- tetragonal CuZr2 (I4/mmm): MACE-MPA-0 (machine-learned potential) volume 19.6 Å³/atom; vs observed: volume 19.33 Å³/atom (diffraction)
- cubic Cs2CuYBr6 (Fm-3m): MACE-MPA-0 (machine-learned potential) volume 34.4 Å³/atom
- orthorhombic GeSi2N4 (Imma), (001) in-plane biaxial strain of -0.8%: MACE-MPA-0 (machine-learned potential) volume 8.9 Å³/atom
- hexagonal molybdenum mononitride (MoN) (P6_3/mmc): r2SCAN+D3(BJ) volume 9.9 Å³/atom; vs observed: MoN (P63mc): volume 10.01 Å³/atom (diffraction)
- hexagonal indium(III) nitride (InN) (P-6m2): GFN1-xTB (tight binding) volume 15.2 Å³/atom; vs observed: InN (P63mc): volume 15.39 Å³/atom (diffraction)
- rhombohedral MnNi2SeO6 (R3): PBE+U volume 10.5 Å³/atom
- tetragonal SrSnTi2O6 (P4/mmm): PBE+U volume 12.5 Å³/atom
- monoclinic ordered Mg0.2Zn0.8O (Cm): rigid-ion Morse (force field) volume 11.7 Å³/atom
- monoclinic Mg2GeSiN4 (Pc): DFT-PBEsol volume 11.2 Å³/atom
- orthorhombic Hf2ZrSiO8 (Amm2): DFT-PBE volume 11.3 Å³/atom
- orthorhombic VFeCoNi (Pmmm): SevenNet-0 (machine-learned potential) volume 11.3 Å³/atom
- monoclinic ordered NbAs0.5P1.5 (Cm): MACE-MPA-0 (machine-learned potential) volume 16.4 Å³/atom
- orthorhombic palladium monosilicide (PdSi) (Pmmn), at 1.5 GPa: DFT-PBEsol volume 13.8 Å³/atom; vs observed: PdSi (Pnma) at ambient pressure: volume 14.65 Å³/atom (diffraction)
- NiSnN2 (P3m1): DFT-PBE volume 13.1 Å³/atom
- tetragonal LiSnO3 (P4mm): DFT-PBEsol volume 13.3 Å³/atom
- orthorhombic KLaZr2O6 (Imm2): DFT-PBE volume 14.2 Å³/atom
- tetragonal ordered Sn0.1Si0.9 (I-4m2): GFN1-xTB (tight binding) volume 22.8 Å³/atom
- orthorhombic lithium metathiogermanate (Li2GeS3) (Cmc2_1): DFT-PBEsol volume 20.1 Å³/atom
- orthorhombic BaSrHfTiO6 (Pmmm): SevenNet-l3i5 (machine-learned potential) volume 13.6 Å³/atom
- orthorhombic stannous oxide (SnO) (Cmc2_1): DFT (LDA) (remark: doubtful: it relaxed to a cell whose proportions differ from the given one's by over 8%) volume 16.2 Å³/atom; vs observed: volume 19.88 Å³/atom (diffraction)
- trigonal lanthanum yttrium oxide (LaYO3) (P3m1), (0001) in-plane biaxial strain of +1%: DFT-PBE volume 15.4 Å³/atom
- In2AlP3 (P3m1), -1.6% uniaxial strain along [0001]: PET-MAD-S 1.6+D3(BJ) (machine-learned potential) volume 23.4 Å³/atom
- α-berlinite aluminum orthophosphate: DFT-PBEsol volume 13.2 Å³/atom; vs observed: volume 12.89 Å³/atom (diffraction)
- NaBH4 (P42/nmc), started as P42/nmc: DFT-PBEsol volume 8.8 Å³/atom
- In3Al2NSb4 (R3m): PET-OMat-S (machine-learned potential) volume 29.7 Å³/atom
- zincospiroffite (Zn2Te3O8), (001) in-plane biaxial strain of +3%: DFT-PBEsol volume 15.1 Å³/atom; vs observed: unstrained Zn2Te3O8 (C2/c): volume 14.82 Å³/atom (diffraction)
- orthorhombic PtSi (Pnma), +1% biaxial strain in the (100) plane: PET-OMat-S (machine-learned potential) volume 15.4 Å³/atom; vs observed: unstrained PtSi (Pnma): volume 14.79 Å³/atom (diffraction)
- NbFeCoSi (F-43m), +1.5% uniaxial strain along [110]: CHGNet 0.3.0 (machine-learned potential) volume 12.6 Å³/atom
- rhombohedral ZrNb3C4 (R-3m), (0001) in-plane biaxial strain of -1%: DFT-PBEsol volume 11.2 Å³/atom
- cassiterite (stannic oxide): DFT-r2SCAN volume 12.1 Å³/atom; vs observed: volume 11.92 Å³/atom (diffraction)
- trigonal PbSbAsO6 (P312), (0001) in-plane biaxial strain of -1.2%: DFT (LDA) volume 13.2 Å³/atom
- cubic WAl2 (Fm-3m): DFT-r2SCAN volume 18.7 Å³/atom